First-principles data

Formula, Space group, Theory, Remark, Result, measured
1T-ZrS2, -, LDA, -, lattice constant a 3.595 Å; lattice constant c 5.653 Å, a = 3.66 Å (hP3)
orthorhombic YTiO3, -, PBEsol, -, spin moment of Ti 0.60 μB, "ordered moment = 0.753 μB (for Ti, the component along the 7.6 Å axis, at 2 K, by neutron diffraction, on a powder)"
BaTi4O9, Pmmn, PBE, -, volume 12.8 Å³/atom, -
hedenbergite (CaFeSi2O6), -, r2SCAN+rVV10, -, elastic constant C33 265 GPa; elastic constant C44 65.0 GPa; elastic constant C66 48.2 GPa, -
cubic PbF2, -, HSE06, -, highest phonon at Γ with LO-TO splitting 324 cm⁻¹; LO phonon at Γ 324 cm⁻¹, "zone-centre LO phonon = 337 cm⁻¹ (fluorite, single crystal, 295 K)"
orthoferrite SmFeO3, -, BLYP, -, energy of formation -2.48 eV/atom, "formation enthalpy = -1355 kJ/mol (298.15 K, solid-state electrochemical cells and DSC)"
Ti3O5(OH)2, C2/m, r2SCAN+rVV10, -, calculated least direct gap 3.59 eV, "Ti3O5(OH)2 (layered trititanate, C2/m): band gap = 3.65 eV (nanostructure, UV-vis diffuse reflectance)"
Gd3Ga5O12 garnet, -, PBE0, -, isotropic shear modulus 88.0 GPa; isotropic Young's modulus 226 GPa; isotropic Poisson's ratio 0.281; elastic constant C11 284 GPa; elastic constant C12 116 GPa; elastic constant C13 116 GPa, "shear modulus = 88.3 GPa (garnet, 298 K, Hill average of single-crystal stiffnesses), Young's modulus = 225 GPa (garnet, single crystal, average from measured elastic constants, Brillouin scattering), Poisson's ratio = 0.282 (garnet, single crystal, 293 K, Hill average of single-crystal constants, adiabatic, ultrasonic pulse), C11 = 285.7 GPa (garnet, single crystal, 293 K), C12 = 116 GPa (garnet)"
double perovskite La2MgTiO6, -, RPBE, -, volume 12.9 Å³/atom, volume = 12.10 Å³/atom (diffraction)
calcite-type NiCO3, -, PBE+D3, D3 may have made this false, calculated least direct gap 1.71 eV, -
B1 LiCl, -, PBE0, -, Debye temperature 419 K, "Debye temperature = 422 K (calorimetric, limit T to 0 K)"
K2EuSiSe5, P21/c, PBE, -, energy of formation -1.10 eV/atom, -
KNb3O8, Cmcm, HSE06+D3, -, lattice constant a 3.770 Å; lattice constant b 21.045 Å; lattice constant c 8.865 Å, "a = 3.799, b = 21.16, c = 8.903 Å (diffraction, on the paper's own axes)"
LiCaAlF6, P-31c, BEEF-vdW, -, lattice constant a 5.114 Å; lattice constant c 9.781 Å, "a = 5.02, c = 9.67 Å (colquiriite)"
IrO2, P42/mnm, AM05, -, lattice constant a 4.474 Å; lattice constant c 3.146 Å, "a = 4.49, c = 3.14 Å (rutile)"
SrIn2As2, P63/mmc, vdW-DF2, -, volume 32.0 Å³/atom, -